DFT results

When CrWN2 (space group Pmm2, No. 25) ([010]–[001] shear strain: +4.5%) is calculated with r2SCAN (remark: doubtful), the calculated energy band gap is 0.00 eV. When AlNbAs2Br2 (space group P2/m, No. 10) is calculated with r²SCAN+D3(BJ), the calculated energy band gap is 0.00 eV. When La2CdGeO6 (space group P4/mmm, No. 123) is calculated with PBE, the calculated energy band gap is 0.00 eV. We ran PBE on a sheet of SnSe2 and found that its calculated energy band gap is 0.78 eV. We ran HSE06 on a 2D sheet of SnGeBi4Se8 and found that its calculated energy band gap is 0.22 eV. When GeSi7 (space group P3m1) is calculated with r²SCAN+rVV10, the calculated energy band gap is 0.63 eV. We ran PBE0 on Mo4S4SeTe3 (space group P3m1) and found that its calculated energy band gap is 1.13 eV. We ran B3LYP on tetradymite-type Sb2SeTe2 (remark: doubtful: the step to a band edge, which was taken from another method's bands, may not hold here) and found that its calculated energy band gap is 0.00 eV. When Sb2SeTe2 (R-3m) is measured, the band gap is 0.34 eV (296 K, optical transmission).